## tungsten molybdenum sulfide (WMoS<sub>4</sub>) (space group No. 187), neutral W interstitial (W<sub>i</sub>), 24-atom cell, from the pure elements
optB88-vdW results
remark: doubtful: it includes the strain energy of another functional's geometry
formation energy: 3.10 eV

## cadmium zinc aluminum oxide (CdZnAl<sub>4</sub>O<sub>8</sub>) (space group No. 8)
GGA-PBEsol results
length of lattice vector a: 17.51 Å
cell length b: 3.085 Å
cell parameter along the c axis: 5.368 Å

## intermetallic PdGa<sub>5</sub> (space group No. 140), substitutional In on the Pd site (In<sub>Pd</sub>), 1 in 4
SevenNet-l3i5 (machine-learned potential) results
ΔE<sub>sub</sub>: 2.15 eV

## intermetallic Mo<sub>6</sub>MnFeAl<sub>4</sub> (space group No. 107)
PET-OMat-S (machine-learned potential) results
Voigt–Reuss–Hill shear modulus: 77.07 GPa
Young's modulus (Voigt–Reuss–Hill average): 201.7 GPa
ω<sub>max</sub>(Γ) of the simulation cell: 337.4 cm-1
energy of mixing ΔE<sub>mix</sub> (reference states: Mo<sub>3</sub>MnAl<sub>2</sub> and Mo<sub>3</sub>FeAl<sub>2</sub>, both in space group P4mm): 0.816 meV/atom
Poisson's ratio (Hill): 0.308
speed of sound (longitudinal, polycrystalline): 6.096 km s⁻¹

## sodium scandium silver arsenide (NaScAg<sub>2</sub>As<sub>2</sub>) (space group No. 189)
GGA-PBE results
formation energy per atom: -0.54 eV atom⁻¹

## barium strontium titanium oxide (Ba<sub>2</sub>SrTi<sub>3</sub>O<sub>9</sub>) (space group No. 38), substitutional N on the O site (N<sub>O</sub>) (site 3 of 5), 11.1% N
HSE results
theoretical occupied-unoccupied gap: 1.642 eV
total magnetic moment per cell: 1 μB
largest local magnetic moment (spin contribution): 0.554 μB

## titanium iridium silicide (TiIrSi) (space group No. 62), neutral Si-on-Ti antisite (Si<sub>Ti</sub>), 24-atom cell
GGA-PBEsol results
mean outward displacement of first-shell atoms from the defect site: 0.007 Å
largest host-atom relaxation distance: 0.260 Å

## InGaZnO4 (space group R3m)
DFT-LDA results
remark: doubtful: it includes the strain energy of another functional's geometry
formation energy per atom: -1.96 eV atom⁻¹

## scandium indium gallium nitride (Sc<sub>2</sub>InGaN<sub>4</sub>) (space group No. 11), (010) slab, 4.7 Å film
GGA-PBEsol results
remark: doubtful: the gap is so narrow that the bands may be crossed or inverted
theoretical band gap: 0.09 eV

## Ge<sub>2</sub>SeS, two-dimensional crystal
r²SCAN results
remark: doubtful: it includes the strain energy of another functional's geometry
mixing energy relative to isostructural GeSe and GeS sheets: 2.600 meV/atom

## ilmenite NiTiO3 (space group R-3)
GGA-PBE results
V/N: 10.2 Å3/atom
measured: volume = 10.11 Å³/atom (diffraction)

## Sn<sub>2</sub>Si<sub>3</sub>Ge<sub>5</sub> (space group No. 8), neutral Ge-on-Si antisite (Ge<sub>Si</sub>) (site 1 of 2), 30-atom cell, from the pure elements
WC results
remark: doubtful: it includes the strain energy of another functional's geometry
formation energy: -0.03 eV

## Fe3PtPdNi (space group Amm2)
GGA-PBE results
DOS near E<sub>F</sub> (about ±0.2 eV): 0.551 states/eV per atom
spin polarization near the Fermi level: -51.10 %
largest local magnetic moment (spin contribution): 2.989 μB

## potassium sodium telluride (KNaTe) (space group No. 62), (001) slab, 18.5 Å film
DFT-LDA results
remark: doubtful: it includes the strain energy of another functional's geometry
surface energy σ: 0.35 J/m^2

## BiSbS3 (space group C2/m), sheet, 1 layer
PBE+D3 results
EA: 4.76 eV

## In6AlGaN8 (space group Cm)
GGA-PBE results
density ρ: 6.349 g cm⁻³
average distance from each atom to its closest neighbor: 2.050 Å
length of lattice vector a: 11.25 Å
cell length b: 6.923 Å
cell parameter along the c axis: 8.237 Å
conventional unit cell angle β: 132.9 deg

## GaAl<sub>2</sub>P<sub>2</sub>As (space group No. 44), (010) slab, 17.8 Å film
HSE06@PBE results
theoretical minimum direct band gap: 2.344 eV

## lutetium bismuth aluminum oxide (LuBiAl<sub>2</sub>O<sub>6</sub>) (space group No. 146), substitutional Sc on the Bi site (Sc<sub>Bi</sub>), 1 in 4
PET-OMat-S+D3(BJ) (machine-learned potential) results
ΔE<sub>sub</sub>: -5.43 eV

## CsLaNF (space group No. 160), (11-20) slab, 7.7 Å film
r²SCAN results
theoretical minimum direct band gap: 1.020 eV

## lead germanide (PbGe<sub>3</sub>) (space group No. 115), neutral Ge vacancy (V<sub>Ge</sub>) (next to 2 Ge and 2 Pb), 32-atom cell
GGA-PBE results
mean outward displacement of first-shell atoms from the defect site: -0.395 Å
largest host-atom relaxation distance: 0.620 Å

## scandium indium aluminum oxide (ScInAl<sub>2</sub>O<sub>6</sub>) (space group No. 146), substitutional Cd on the Al site (Cd<sub>Al</sub>) (site 1 of 2), 1 in 8
MACE-MPA-0 (machine-learned potential) results
ΔE<sub>sub</sub>: 6.16 eV

## intermetallic Pt<sub>3</sub>Cu (space group No. 47)
MACE-MPA-0 (machine-learned potential) results
V/N: 14.8 Å3/atom

## intermetallic Ru<sub>3</sub>Ti<sub>2</sub>Al (space group No. 164)
DFT-LDA results
remark: doubtful: it includes the strain energy of another functional's geometry
energy of mixing ΔE<sub>mix</sub> (reference states: RuAl and RuTi, both in space group Pm-3m): -60.90 meV/atom

## zinc-blende GaP (space group F-43m)
CHGNet 0.3.0+D3(BJ) (machine-learned potential) results
V/N: 20.1 Å3/atom
measured: volume = 20.24 Å³/atom (diffraction)

## Ge2SiC (space group R3m), (11-20) surface, 7.1 Å film
DFT-LDA results
average distance from each atom to its closest neighbor: 1.994 Å
film thickness (nucleus to nucleus): 6.646 Å
minimum distance between any two atoms: 1.795 Å

## Zr<sub>3</sub>CN<sub>2</sub> (space group No. 139), substitutional B on the N site (B<sub>N</sub>), 1 in 10
WC results
DOS near E<sub>F</sub> (about ±0.4 eV): 0.253 states/eV per atom

## CsYHgSe3 (space group Cmcm), (110) surface, 12.2 Å film
GGA-PBEsol results
theoretical band gap: 1.98 eV
measured: bulk CsYHgSe3 (Cmcm): band gap = 2.54 eV (single crystal, (001) face, single-crystal optical absorption)

## monoclinic Ga2S3 (space group Cc), (010) surface, 12.8 Å film
GGA-PBEsol results
EA: 4.25 eV

## WNbS<sub>2</sub>Se<sub>2</sub> (space group No. 187), neutral W interstitial (W<sub>i</sub>), 24-atom cell, from the pure elements
PBE+D3(BJ) results
formation energy: 1.44 eV

## brucite-type H<sub>2</sub>FeO<sub>2</sub>
r2SCAN+rVV10 results
largest local magnetic moment (spin contribution): 3.675 μB
measured: ordered moment = 3.5 μB (for Fe, 10 K, neutron powder diffraction)

## K<sub>2</sub>Ge<sub>2</sub>CS (space group No. 156), (11-20) slab, 7.0 Å film
GGA-PBE results
IP: 1.67 eV

## intermetallic Ru<sub>5</sub>Pt<sub>3</sub> (space group No. 5), substitutional Au on the Pt site (Au<sub>Pt</sub>) (site 1 of 2), 8.33% Au
GGA-PBEsol results
DOS near E<sub>F</sub> (about ±0.4 eV): 1.058 states/eV per atom